crystal; space group; system; theory; remark; result; expt.
cubic Cu12 Eu1 Pt1; Fm-3c; -; PBE+U; -; E_form -0.08 eV atom⁻¹; -
CaCd3Zn2O6; P3m1; -; MACE-MPA-0 (machine-learned potential); -; K0 92 GPa; -
hexagonal GeSb4Te7; P-3m1; -; rev-vdW-DF2; doubtful: the gap is so narrow that the bands may be crossed or inverted; calculated Eg (direct) 0.094 eV; -
orthorhombic ordered W₀.₂₅Mo₀.₇₅S₂; Imm2; -0.8% (010) biaxial strain; PBE+D3(BJ); -; "longest S bond length in the first coordination shell 2.400 Å; strain along the (010) plane normal 0.275 %"; -
trigonal Ga1 In3 S1 Se3; P3m1; +1% (0001) biaxial strain; r²SCAN+D3(BJ); -; volume 27.9 Å^3/atom; -
zinc-blende gallium arsenide; -; under uniaxial strain of -0.8% in the [110] direction; GFN1-xTB (tight binding); without LO-TO splitting; maximum zone-center phonon frequency (no LO-TO splitting) 216 cm-1; unstrained GaAs (F-43m): highest zone-centre phonon = 267.5 cm⁻¹ (zone-centre TO phonon)
MnP-type NiSi; Pnma; +2.4% uniaxial strain along [001]; CHGNet 0.3.0 (machine-learned potential); "doubtful: it relaxed to a cell whose proportions differ from the given one's by over 8%; without LO-TO splitting"; maximum zone-center phonon frequency (no LO-TO splitting) 268 cm-1; NiSi (Pnma): highest zone-centre phonon = 398 cm⁻¹ (film, Raman scattering at room temperature)
GaAlNSb; P3m1; -; revPBE; -; density of states within about 0.2 eV of the Fermi energy 0.348 states/eV per atom; -
monoclinic ordered PtS₁.₂₅Se₀.₇₅; Cm; -; revPBE; -; orientationally averaged effective hole mass (harmonic average) 0.821 m0; -
rhombohedral In2 N5 Sc2 Y1; R3m; -; PET-OMAD-S (machine-learned potential); -; "Voigt–Reuss–Hill shear modulus 101.4 GPa; Young's modulus (Voigt–Reuss–Hill average) 255.5 GPa; second-order elastic constant C11 340.5 GPa; second-order elastic constant C12 110.8 GPa; second-order elastic constant C13 90.42 GPa; second-order elastic constant C33 335.4 GPa"; -
hexagonal ordered Sn₀.₅Si₀.₅C; P6₃mc; P3m1 site ordering, fraction of unlike pairs = 50%; SevenNet-l3i5 (machine-learned potential); -; energy relative to the P3m1 ordering with 25% unlike pairs 13.90 meV/atom; -
orthorhombic B1 Co1 Pd1; Fdd2; -; PBE; -; E_form -0.18 eV atom⁻¹; -